Computed values

1. NbMo5 (C2/m): vdW-DF3-opt2 (remark: doubtful: it includes the strain energy of another functional's geometry) E_form -0.06 eV atom⁻¹
2. Pt₂Cu₃Au₃ (No. 10), 1/1 SL: r2SCAN meta-GGA E_form -0.09 eV atom⁻¹
3. WAl₅ (No. 182): mBEEF E_form -0.19 eV atom⁻¹
4. CaZnP (C2/m): DFT (PBEsol) E_form -0.78 eV atom⁻¹
5. PbTiS₃ (No. 221): WC (remark: doubtful: it includes the strain energy of another functional's geometry) E_form -0.82 eV atom⁻¹
6. KRbTiCl₅ (No. 47), 1/1 SL: rMS-RPBEl (remark: doubtful: it includes the strain energy of another functional's geometry) E_form -1.76 eV atom⁻¹
7. ordered Hf₀.₅Ti₀.₅Ir (No. 123), 1/1 SL: HSE06 hybrid DFT (remark: doubtful: it includes the strain energy of another functional's geometry) E_form -1.03 eV atom⁻¹
8. Mo₂Ni₃Pt₃ (No. 166), 1/1 SL: DFT (PBEsol) E_form -0.02 eV atom⁻¹
9. ordered ReAl₀.₅Ga₀.₅Si (No. 99), 1/1 SL: PET-OMAD-S (machine-learned potential) E_form -0.45 eV atom⁻¹
10. Ti₆AlSn (No. 187), 1/1 SL: WC (remark: doubtful: it includes the strain energy of another functional's geometry) E_form -0.30 eV atom⁻¹
11. Cs₂MnCdBr₆ (No. 164), 1/1 SL: r2SCAN meta-GGA E_form -1.67 eV atom⁻¹
12. Sr3Zn (P4/mmm): DFT-LDA (remark: doubtful: it includes the strain energy of another functional's geometry) E_form 0.10 eV atom⁻¹
13. MoCo₂Al₃ (No. 123): r2SCAN meta-GGA E_form -0.40 eV atom⁻¹
14. IrGaSi (No. 10), 1/1 SL: PET-OMAD-S (machine-learned potential) E_form -0.47 eV atom⁻¹
15. ScNbC2 (P63/mmc): r2SCAN meta-GGA E_form -0.69 eV atom⁻¹
16. TaMoVCrC₂ (No. 6), 2/2 SL: r2SCAN+rVV10 E_form -0.33 eV atom⁻¹
17. Ti₃Ag₃Pt₂ (No. 166), 1/1 SL: DFT-LDA (remark: doubtful: it includes the strain energy of another functional's geometry) E_form -0.21 eV atom⁻¹
18. IrSeF (No. 156): r2SCAN meta-GGA (remark: doubtful: it includes the strain energy of another functional's geometry) E_form -0.87 eV atom⁻¹
19. La2Pt2CuAuZn4 (P21/m), 2 + 2 superlattice: DFT (PBEsol) E_form -0.59 eV atom⁻¹
20. LuScMn₂Ru₂Si₂Ge₂ (No. 21), 1/1 SL: optPBE-vdW (remark: doubtful: it includes the strain energy of another functional's geometry) E_form -0.55 eV atom⁻¹
21. cubic TiS₂: DFT-LDA (remark: doubtful: it includes the strain energy of another functional's geometry) E_form -1.41 eV atom⁻¹ [measured: TiS2 (P-3m1): formation enthalpy = -407 kJ/mol (powder, thermochemical tables of Kubaschewski et al.)]
22. AuCuAgS₂ (No. 59), 2/2 SL: r2SCAN meta-GGA E_form -0.14 eV atom⁻¹
23. AuCu₃ (No. 139): PBEsol+D3(BJ) (remark: doubtful: it includes the strain energy of another functional's geometry) E_form -0.01 eV atom⁻¹ [measured: AuCu3 (Pm-3m): formation enthalpy = -29 kJ/mol (320 K)]
24. inverse perovskite Sc₃InC: r2SCAN meta-GGA E_form -0.85 eV atom⁻¹